| crystal | space group | method | average volume per atom [Å^3/atom] | measured |
|---|---|---|---|---|
| Be11C4N2 | P-4m2 | r²SCAN | 6.8 | - |
| Sr2NiMnO6 | Fm-3m | r²SCAN | 11.0 | - |
| Li8Sb2O8(O2) | P-1 | r²SCAN | 9.6 | - |
| Li2ZnCl4 | I-4 | r²SCANh | 22.8 | Li2ZnCl4 (Fd-3m): volume = 19.77 Å³/atom (diffraction) |
| LaCo2Sb2 | P4/nmm | GGA-PBE | 20.1 | - |
| GaN | P3m1 | r²SCANh | 11.3 | GaN (P63mc): volume = 11.52 Å³/atom (diffraction) |
| V5O4F2 | P-3m1 | r²SCAN+rVV10 | 10.2 | - |
| PaAl3 | Pm-3m | r²SCAN | 19.7 | - |
| TaTl3Po4 | I-43m | r²SCAN+rVV10 | 37.1 | - |
| Chevrel-phase BaMo6S8 | - | GGA-PBE | 20.0 | volume = 19.54 Å³/atom (177 K, diffraction) |
| Li2ZnSiO4 | Cmc21 | r²SCAN | 10.1 | - |
| Gd2Ta11Os7 | P2/m | r²SCAN | 17.3 | - |
| Sr2ReTcO6 | Fm-3m | r²SCAN | 12.5 | - |
| KI | Pm-3m | r²SCAN | 39.5 | KI (Fm-3m): volume = 43.78 Å³/atom (diffraction) |
| Fe2O3 | Cc | GGA-PBE | 15.1 | Fe2O3 (R-3c): volume = 10.06 Å³/atom (diffraction) |
| Ir2Pt2B | P63/mmc | r²SCAN | 13.2 | - |
| Na2NiTe | Cmcm | GGA-PBE | 23.8 | - |
| BiIrS | Pca21 | r²SCAN+D4 | 19.6 | - |
| BaCrF4 | I4/mcm | r²SCAN+U | 16.9 | - |
| K2PtSb2 | Cmcm | GGA-PBE | 33.8 | - |
| AgPbF6 | P-1 | HSE | 17.3 | - |
| CsCdI3 | P-1 | r²SCAN+rVV10 | 41.5 | - |
| TaNi2Be | Fm-3m | GGA-PBE | 12.2 | - |
| ReO(CN) | P3m1 | r²SCAN | 12.9 | - |
| Ba2BiScO6 | Fm-3m | r²SCANh | 14.6 | - |
| NaBaP | P-62m | r²SCAN | 28.5 | volume = 28.37 Å³/atom (diffraction) |
| CsV2F6 | Imma | r²SCAN+U | 16.1 | - |
| Si2B2O7 | Cm | r²SCAN | 22.8 | - |
| K2Cu2TiS4 | P42/nnm | GGA-PBE | 22.5 | - |
| NiMnSe2 | Pmma | r²SCAN | 17.9 | - |
| Li3Y2Sb3 | R-3m | GGA-PBE | 23.4 | - |
| HfMoBe4 | F-43m | r²SCAN | 11.6 | - |